DFT results

Ba3ZrSn2O9 in Cmmm, (001) plane strained biaxially by -0.75% by GGA-PBE -> volume 14.7 Å³/atom
Fe2PtPd9 in P4/mmm by MACE-MPA-0 (machine-learned potential) -> volume 15.0 Å³/atom
rock-salt PbTe in Fm-3m, +1.5% uniaxial strain along [001] by GGA-PBE -> volume 35.8 Å³/atom; vs observed: unstrained PbTe (Fm-3m): volume 33.61 Å³/atom (298 K, diffraction)
GaBP2 in P-4m2 by r²SCAN -> volume 15.6 Å³/atom
ordered Cd0.5Zn0.5Te in P3m1 by GGA-PBE -> volume 32.5 Å³/atom
Si3C in R3m, -1.5% uniaxial strain along [1-100] by LDA -> volume 13.8 Å³/atom
ZnTe in P6422 by GGA-PBE -> volume 26.7 Å³/atom; vs observed: ZnTe (F-43m): volume 28.22 Å³/atom (diffraction)
MgAg2SiS4 in I-4, (001) plane strained biaxially by +4.5% by GGA-PBEsol -> volume 21.5 Å³/atom
ordered GaAs0.25Sb0.75 in Amm2 by PET-OMAD-S (machine-learned potential) -> volume 27.0 Å³/atom
Sc5Al3N8 in Pm, Pm order with 33% unlike pairs by MACE-MPA-0 (machine-learned potential) -> volume 10.4 Å³/atom
Ga6Al2NAs7 in P3m1 by GFN1-xTB (tight binding) -> volume 22.0 Å³/atom
MgAl3 in Cmmm, (001) plane strained biaxially by -1.5% by MEAM (force field) -> volume 17.9 Å³/atom
WVS2Se2 in P-6m2 by PBE+D3(BJ) -> volume 18.3 Å³/atom
SiO2 in Ima2 by GGA-PBEsol -> volume 18.2 Å³/atom; vs observed: SiO2 (P3221): volume 12.56 Å³/atom (diffraction)
VTa2NbO8 in Cmmm, -3% biaxial strain in the (010) plane by GGA-PBEsol -> volume 10.8 Å³/atom
AuSbS2 in R-3m by GGA-PBEsol -> volume 19.8 Å³/atom
ordered Mg0.875Zn0.125O in Cmmm, under uniaxial strain of -2.25% in the [100] direction by LDA -> volume 8.9 Å³/atom
GeSi7C8 in P3m1 by PET-OMAD-S+D3(BJ) (machine-learned potential) -> volume 10.4 Å³/atom
La2AlTaO7 in Cmmm by PET-MAD-S 1.6 (machine-learned potential) -> volume 14.2 Å³/atom
ordered Hf0.25Ti0.75O2 in Cm, (001) plane strained biaxially by -1.2% by GGA-PBEsol -> volume 12.3 Å³/atom
ordered Sn0.125Si0.875 in P-43m, (001) plane strained biaxially by +1% by r²SCAN -> volume 22.0 Å³/atom
Ba4Bi3 in I-43d, -1.5% biaxial strain in the (111) plane by r²SCAN -> volume 42.7 Å³/atom; vs observed: unstrained Ba4Bi3 (I-43d): volume 41.94 Å³/atom (diffraction)
InTe in I4/mcm, (001) plane strained biaxially by +3% by SevenNet-l3i5 (machine-learned potential) -> volume 35.4 Å³/atom; vs observed: unstrained InTe (Fm-3m): volume 29.22 Å³/atom (diffraction)
Fe4Co3Pt in Cmmm, under uniaxial strain of +1% in the [010] direction by GGA-PBEsol -> volume 11.7 Å³/atom
Ba2RuTaO6 in P4/mmm by LDA -> volume 12.8 Å³/atom
Li5PS4Cl2 in Amm2, +0.75% uniaxial strain along [010] by LDA -> volume 17.4 Å³/atom
ordered Sn0.75Ge0.25O in Cm by rev-vdW-DF2 -> volume 17.2 Å³/atom
HgPBr in Cm, (001) plane strained biaxially by +1.5% by PBE+D3(BJ) -> volume 29.2 Å³/atom
SnTeO4 in Pnma by GGA-PBEsol -> volume 17.5 Å³/atom
InGaAl2N4 in P-42m by PET-OMat-S (machine-learned potential) -> volume 12.1 Å³/atom
wurtzite LiF by GGA-PBE -> volume 10.6 Å³/atom; vs observed: LiF (Fm-3m): volume 8.17 Å³/atom (diffraction)
Al3As2Sb in Imm2, +1% biaxial strain in the (001) plane by SevenNet-l3i5 (machine-learned potential) -> volume 26.3 Å³/atom